Benchmark for CsGdSiS4 (P212121)

Volume. In the lab it is 27.00 Å³/atom (diffraction). Calculations give 26.67 Å³/atom with r²SCAN+rVV10 and 27.56 Å³/atom with DFT (r2SCAN).